DFT results

At the a hybrid's calculation of manganese's light (HSE06 ΔSCF on r2SCAN+U's structure, scaled to measurement) level, CaSeO4·2H2O (C2/c) shows an energy of Mn²⁺'s emission of 1.98 eV.